Computed values

- Tl$_3$AsSe$_3$ in R3m, on the r2SCAN+rVV10 structure: G₀W₀@HSE06 calculated band gap 1.4 eV [experiment: band gap 1.3 eV]
- RhSi in P21/c: r2SCANh a-axis lattice constant 4.557 angstrom, unit-cell edge length b 4.552 angstrom, c lattice constant 5.546 angstrom, crystallographic angle β 115.31 degrees [experiment: a = 4.588, b = 4.568, c = 5.535 Å (on the paper's own axes)]
- LiAl(PO4)(OH) in P-1: PBE0 enthalpy of formation -2.5 eV/atom
- B1 PbS: SCAN (remark: without LO-TO splitting) highest Γ-point phonon frequency 32 cm-1 [experiment: highest zone-centre phonon 65.04 cm⁻¹ (300 K, zone-centre TO phonon)]
- perovskite CoHoO$_3$: optB88-vdW a-axis lattice constant 5.485 angstrom, unit-cell edge length b 7.354 angstrom, c lattice constant 5.108 angstrom [experiment: a = 5.416, b = 7.375, c = 5.144 Å (diffraction, on the paper's own axes)]
- cubic Y$_2$O$_3$: BEEF-vdW average volume per atom 15 Å3/atom [experiment: volume 14.91 Å³/atom (diffraction)]
- Ga$_3$SmK$_3$B$_{12}$S$_{12}$I in P6$_3$22: r2SCAN+D3 a-axis lattice constant 12.813 angstrom, c lattice constant 9.278 angstrom [experiment: a = 12.921, c = 9.318 Å (293 K, diffraction)]
- farringtonite Mg$_3$P$_2$O$_8$ in P2$_1$/c: r2SCAN a-axis lattice constant 5.078 angstrom, unit-cell edge length b 8.190 angstrom, c lattice constant 8.833 angstrom [experiment: a = 5.079 Å (298 K, powder XRD, on the paper's own axes)]
- Mo2S3 in P21/m: PBE enthalpy of formation -0.7 eV/atom [experiment: formation enthalpy -407.1 kJ/mol (monoclinic, 298 K)]
- cervantite (SbO$_2$): rev-vdW-DF2 average volume per atom 13 Å3/atom [experiment: volume 12.81 Å³/atom (diffraction)]
- CoBaF$_4$ in Cmc2$_1$: r2SCAN+D4 (remark: in its own antiferromagnetic order) net magnetic moment μ 0.0 μB per atom
- ZrSiS in P4/nmm: SCAN rigidity modulus μ of the isotropic aggregate 96.0 GPa, orientation-averaged Young's modulus 233 GPa, isotropic transverse contraction ratio 0.215, elastic stiffness c11 278 GPa, elastic stiffness c12 72.2 GPa, elastic stiffness c13 82.0 GPa
- LaB$_4$ in P4/mbm: RPBE enthalpy of formation -0.6 eV/atom
- orthorhombic CuSm2BaO5 in No. 62: revPBE+D3 (remark: in its own antiferromagnetic order; 4f moments left out) net magnetic moment μ 0.0 μB per atom
- C15 V$_2$Hf: r2SCAN+D4 (remark: in its own antiferromagnetic order) net magnetic moment μ 0.0 μB per atom
- pyrite-type OsS$_2$ in Pa$\bar{3}$: PBE enthalpy of formation -0.4 eV/atom [experiment: formation enthalpy -146.02 kJ/mol (298 K)]
- lakargiite (ZrCaO$_3$): revTPSS a-axis lattice constant 5.785 angstrom, unit-cell edge length b 8.027 angstrom, c lattice constant 5.590 angstrom [experiment: a = 4.02 Å (perovskite, on the paper's own axes)]
- RhLaO$_3$ in Pnma: optB86b-vdW average volume per atom 13 Å3/atom [experiment: volume 12.43 Å³/atom (294 K, diffraction)]
- ulexite (NaCaB$_5$O$_6$(OH)$_6$·5H$_2$O): vdW-DF2 enthalpy of formation -1.7 eV/atom
- NaCl-type HoN: r2SCAN+D3 enthalpy of formation -2.1 eV/atom [experiment: formation enthalpy -356 kJ/mol (rock salt)]
- C14 ZrAl2 in P63/mmc: r2SCAN enthalpy of formation -0.6 eV/atom [experiment: formation enthalpy -0.5597 eV/atom (Knudsen effusion)]
- ErCl$_3$ in C2/m: SCAN average volume per atom 30 Å3/atom
- SnAg$_2$BaS$_4$ in I222: r2SCAN+D4 average volume per atom 25 Å3/atom [experiment: volume 24.78 Å³/atom (diffraction)]
- Sn$_2$ZnSr$_2$OS$_6$ in P$\bar{4}$2$_1$m, on the r2SCAN structure: B3LYP calculated band gap 3.4 eV [experiment: band gap 3.52 eV]
- Ca$_2$N in R$\bar{3}$m: LDA average volume per atom 22 Å3/atom [experiment: volume 24.02 Å³/atom (298 K, diffraction)]
- Mn$_2$Ta Laves phase: vdW-DF2 average volume per atom 14 Å3/atom [experiment: volume 13.26 Å³/atom (diffraction)]
- dolomite CaMgC$_2$O$_6$ in R$\bar{3}$: LDA average volume per atom 10 Å3/atom [experiment: volume 10.67 Å³/atom (297 K, diffraction)]
- ZnEu$_2$Ge$_2$OS$_6$ in P$\bar{4}$2$_1$m: PBE a-axis lattice constant 9.444 angstrom, c lattice constant 6.173 angstrom [experiment: a = 9.397, c = 6.159 Å (powder XRD)]
- L12 LaPd3 in Pm-3m: optB88-vdW a-axis lattice constant 4.226 angstrom [experiment: a = 4.233 Å (ordered Cu3Au type)]
- rock-salt PbTe: HSEsol (remark: of the electrons alone, at long wavelengths) index of refraction 4.89, birefringence 0.000 [experiment: refractive index 5.5 (infrared, over 3.5-40 um)]
- Pd$_3$Li$_2$B in P4$_3$32: B3LYP T$_D$ 265 K [experiment: Debye temperature 230 K (polycrystal, calorimetric, normal-state specific heat below 3 K)]
- ZnSO4·7H2O in P212121: revPBE enthalpy of formation -1.0 eV/atom [experiment: formation enthalpy -735.79 kcal/mol for ZnSO4(H2O)7 (298 K)]